First-principles data

* ordered Si1.5Sn0.5C (P1, no. 1): DFT (PBEsol) volumetric mass density 4.194 g/cm^3, mean nearest-neighbour distance 1.855 angstrom, average bond length from C to its 4 closest atoms 1.920 angstrom
* Al2B2N2SbAs (Pmm2): PBE+D3(BJ) volumetric mass density 3.808 g/cm^3, mean nearest-neighbour distance 1.917 angstrom, average bond length from As to its 3 closest atoms 1.869 angstrom, average bond length from Sb to its 3 closest atoms 2.016 angstrom
* ordered Si0.375Ge0.625 (P-43m, no. 215): DFT (PBE) volumetric mass density 4.122 g/cm^3, mean nearest-neighbour distance 2.441 angstrom, unit-cell parameter a 5.649 angstrom, average bond length from Ge to its 4 closest atoms 2.452 angstrom, average bond length from Si to its 4 closest atoms 2.436 angstrom
* Al1 In3 P2 Sb2 (Pmm2, no. 25): DFT (PBE) volumetric mass density 4.756 g/cm^3, mean nearest-neighbour distance 2.588 angstrom, unit-cell parameter a 4.385 angstrom, b-axis lattice constant 8.688 angstrom, c lattice constant 6.204 angstrom, average bond length from P to its 4 closest atoms 2.588 angstrom
* MnFePdPt5 (Amm2): DFT (PBE) volumetric mass density 16.52 g/cm^3, mean nearest-neighbour distance 2.750 angstrom, unit-cell parameter a 3.925 angstrom, b-axis lattice constant 7.817 angstrom, c lattice constant 7.816 angstrom, average bond length from Pt to its 12 closest atoms 2.767 angstrom
* Al2 Ga1 In2 N6 Sc1 (Cm, no. 8): DFT (PBE) volumetric mass density 5.098 g/cm^3, mean nearest-neighbour distance 1.976 angstrom, unit-cell parameter a 5.830 angstrom, b-axis lattice constant 10.07 angstrom, c lattice constant 5.352 angstrom, angle between the a and c axes of the conventional cell 90.07 °
* pyrochlore-type indium disilicate: DFT (PBE) volumetric mass density 6.090 g/cm^3, mean nearest-neighbour distance 1.885 angstrom, unit-cell parameter a 9.538 angstrom, average bond length from Si to its 6 closest atoms 1.817 angstrom; vs lab value: a = 9.413 Å (powder, X-ray diffraction); In2Si2O7 (C2/m): density 5112 kg/m³, or 5.112 g/cm³
* Ge1 Mg1 N4 Si2 (I-4, no. 82): DFT (PBE) volumetric mass density 3.730 g/cm^3, mean nearest-neighbour distance 1.881 angstrom, unit-cell parameter a 4.849 angstrom, c lattice constant 7.919 angstrom, average bond length from Mg to its 4 closest atoms 2.196 angstrom, average bond length from Ge to its 4 closest atoms 2.317 angstrom